We ran HSE12 on ordered Na0.5Li0.5BeP [P-3m1] and found that its calculated band gap E_g is 2.49 eV.
When Sr2Ni2Si5Ge [Amm2] is calculated with r2SCAN, the atomic volume is 17.3 Å³ per atom.
When InPd3 [Pm-3m] (+1.5% isotropic strain within the (111) plane) is calculated with r2SCAN, the density of states within about 0.2 eV of the Fermi energy is 0.742 states/eV per atom, the mean Fermi velocity ⟨v_F⟩ is 3.799 10⁵ m/s, the total energy per atom referenced to zero strain is 5.477 meV/atom and the mean in-plane normal stress in the tension-positive convention is 3.504 GPa.
When IrGaS [Pmn21] is calculated with GAM, the lowest zone-centre optic mode frequency (negative when imaginary) is 89.68 cm⁻¹.
When ZnV2N [P6_3/mmc] is calculated with WC, the density of states within about 0.2 eV of the Fermi energy is 0.687 states/eV per atom.
We ran PBEsol on MgSbAs [Pna2_1] and found that its atomic volume is 30.6 Å³ per atom.
We ran PBEsol on cubic Laves phase Co2Yb (remark: doubtful) and found that its atomic volume is 14.3 Å³ per atom. As measured, Co2Yb (Fd-3m) has a volume of 15.04 Å³/atom (diffraction).
We ran HSE06 on A15 AuV3 (-2.4% isotropic strain within the (001) plane) (remark: without LO-TO splitting) and found that its ω_max(Γ) is 306 cm⁻¹.
We ran r2SCAN on cubic Laves phase Co2Zr and found that its density of states within about 0.2 eV of the Fermi energy is 1.209 states/eV per atom, its direction-averaged Drude plasma frequency is 3.882 eV and its directionally averaged resistivity–mean free path product is 8.505 10⁻¹⁶ Ω m².
When Al3BaSi [I4mm] (constrained to the BaGa3Si lattice) is calculated with MS0, the density of states within about 0.2 eV of the Fermi energy is 0.239 states/eV per atom.
When TiTaC2 [Pmmn] is calculated with r2SCAN, the density of states within about 0.2 eV of the Fermi energy is 0.281 states/eV per atom, the VRH shear modulus G is 218.4 GPa, the modulus of elasticity (Hill average) is 526.5 GPa, the Poisson's ratio from the Hill-averaged bulk and shear moduli is 0.205, the longitudinal wave velocity of the polycrystalline aggregate is 7.746 km s⁻¹ and the transverse wave speed c_T in a polycrystalline solid is 4.717 km s⁻¹.
When Si5C [P3m1] (at a pressure of 4 GPa) is calculated with GFN1-xTB (tight binding), the density of states within about 0.2 eV of the Fermi energy is 0.059 states/eV per atom.
We ran PET-OMat-S (machine-learned potential) on SrHSI [P63mc] (on the lattice of SrHSBr) (remark: without LO-TO splitting) and found that its ω_max(Γ) is 2617 cm⁻¹.
We ran M11 on ordered Mg0.75Cd0.25Te [P-43m] and found that its calculated band gap E_g is 6.99 eV. In the lab, Mg0.75Cd0.25Te (alloy, F-43m) shows a band gap of 2.8 eV (film).
When ordered Mg0.2Hg0.2Zn0.6S [R3m] is calculated with r2SCAN+D3(BJ), the m_h* (harmonic average over directions) is 0.551 m0.
When AlB2PAs2 [Imm2] (uniaxial strain ∥ [010]: +2.4%) is calculated with HSE06, the calculated band gap E_g is 1.32 eV.
We ran SevenNet-0 (machine-learned potential) on In2ZnLaMg [I4mm] and found that its atomic volume is 25.0 Å³ per atom.
We ran HSE06 on NbCa2O3 [C2/m] and found that its atomic volume is 12.2 Å³ per atom.
When CaPdO3 [C2/m] is calculated with LDA (remark: doubtful: it includes the strain energy of another functional's geometry), the E_form is -1.69 eV per atom.
We ran PBEsol on ordered Zr2In0.5Ga0.5 [I422] and found that its lowest zone-centre optic mode frequency (negative when imaginary) is 69.82 cm⁻¹, its basal-plane resistivity due to electron-phonon scattering at 300 K is 53.58 micro-ohm cm, its c-axis electron-phonon resistivity at 300 K is 30.13 micro-ohm cm, its electron-phonon coupling constant λ is 0.512 and its electronic mean free path ℓ at 300 K is 3.458 nm.
We ran r2SCAN on CuZnSr3O5 [Imm2] and found that its E_form is -2.25 eV per atom.
When Nb2CN [Pmma] is calculated with r2SCAN, the electron-phonon resistivity at 300 K is 28.3 micro-ohm cm.
When VTiSeTe3 [P3m1] is calculated with HSE06 (remark: doubtful: it includes the strain energy of another functional's geometry), the E_form is -0.68 eV per atom.
We ran HSE06 on h-BN [P63/mmc] (-1.5% uniaxial strain along [1-100]) and found that its calculated minimum direct energy gap is 6.038 eV. Experiment gives BN (hexagonal (layered), P63/mmc) a smallest direct gap of 6.42 eV (film, 300 K, photocurrent excitation spectroscopy).
When ZnCd3SSe2Te [Cm] (+3% uniaxial strain along [010]) is calculated with r2SCAN (remark: without LO-TO splitting), the ω_max(Γ) is 265 cm⁻¹.
When wurtzite magnesium selenide is calculated with PET-MAD-S 1.6 (machine-learned potential), the mean phonon thermal conductivity κ_ph at a temperature of 300 K is 22.48 W m-1 K-1, the lattice thermal conductivity perpendicular to the c axis at 300 K is 21.38 W m-1 K-1, the c-axis phonon thermal conductivity κ_ph at T = 300 K is 24.70 W m-1 K-1 and the directionally averaged lattice thermal conductivity at 300 K without isotope scattering is 24.74 W m-1 K-1.
We ran MACE-MPA-0+D3(BJ) (machine-learned potential) on ordered CdSn0.5Ge0.5P2 [I-4] (+2.4% isotropic strain within the (100) plane) and found that its lowest zone-centre optic mode frequency (negative when imaginary) is 50.93 cm⁻¹.
When MgCdZn2Se2S2 [C2] (-2.25% biaxial strain in the (001) plane, other dimensions held) is calculated with MACE-MPA-0 (machine-learned potential) (remark: without LO-TO splitting), the ω_max(Γ) is 349 cm⁻¹.
We ran r2SCAN on Zn3Ca2Sr [P4/mmm] and found that its a is 3.749 Å, its c-axis lattice parameter is 11.10 Å, its ρ is 3.871 g cm⁻³ and its average nearest-neighbor distance is 3.192 Å.
When Mn4ZrTa [F-43m] is calculated with r2SCAN (remark: doubtful), the lowest zone-centre optic mode frequency (negative when imaginary) is 145.9 cm⁻¹.
When Pd2LaCaAs2 [P-3m1] (uniaxial strain ∥ [11-20]: +3.6%) is calculated with PBEsol, the density of states within about 0.2 eV of the Fermi energy is 0.377 states/eV per atom and the σ_uniaxial (tensile > 0) is 3.897 GPa.
We ran PET-OMat-S (machine-learned potential) on HfTiGeSi3 [C2] and found that its E_form is -0.45 eV per atom.